First-principles data

Formula	Symmetry	Method	Remark	Enthalpy of formation [eV atom⁻¹]	experiment
tetragonal CdZnO2	P-4m2	DFT-LDA	-	-1.34	-
rhombohedral In6AlP4As3	R3m	r2SCAN+rVV10	-	-0.38	-
trigonal Co2InGe2	P-3m1	PET-OMat-S (machine-learned potential)	-	-0.05	-
hexagonal Zr3Ti3SiAs2	P-62m	AM05	doubtful: it includes the strain energy of another functional's geometry	-1.03	-
KBaAgVSe4	I-4	PET-OMat-S (machine-learned potential)	-	-0.98	-
rhombohedral Na2TaBiO6	R3	DFT (PBEsol)	-	-1.91	-
rhombohedral Ti2GeO	R3m	MACE-MPA-0 (machine-learned potential)	doubtful: it relaxed to a cell whose proportions differ from the given one's by over 8%	-1.44	-
LiPF6	Fm-3m	DFT-LDA	-	-2.97	LiPF6 (R-3): formation enthalpy = -2296 kJ/mol (298.15 K)
orthorhombic BeHg3Se2Te2	Cmm2	DFT-LDA	doubtful: it includes the strain energy of another functional's geometry	-0.23	-
monoclinic Cu2Au2SnPbO4	C2	r2SCAN meta-GGA	-	-0.68	-
monoclinic CsKCdO2	C2/m	N12	doubtful: it includes the strain energy of another functional's geometry	-1.00	-
tetragonal Zr2PdAuCu2In2	P-4m2	OFR2	-	-0.46	-
V2W	C2/m	SevenNet-l3i5 (machine-learned potential)	-	-0.10	-
tetragonal BaYNi2Si2	P4mm	DFT (PBEsol)	-	-0.62	-
hexagonal MgZrAg	P63/mmc	DFT (PBEsol)	-	-0.10	-
tetragonal YHfZn4	P4/mmm	HSE06 hybrid DFT	doubtful: it includes the strain energy of another functional's geometry	-0.15	-
Bi2Si2O7	C2/m	SevenNet-l3i5 (machine-learned potential)	-	-2.10	-
Sr2IrH5	I4mm	DFT-LDA	-	-0.85	-
tetragonal MoRu2Si	P4/mmm	HSE06 hybrid DFT	doubtful: it includes the strain energy of another functional's geometry	-0.47	-
orthorhombic NbVO5	Pmn21	r2SCAN+D3(BJ)	-	-2.64	-
monoclinic KLaHf2O6	C2/m	HSE06 hybrid DFT	-	-3.23	-
hexagonal Sc3CuGa5	P-62m	PET-OMat-S (machine-learned potential)	-	-0.57	-
monoclinic La6Al3Ga2Ge	C2	DFT (PBEsol)	-	-0.52	-
orthorhombic TiPdAg2	Pmmn	MACE-MPA-0 (machine-learned potential)	-	-0.19	-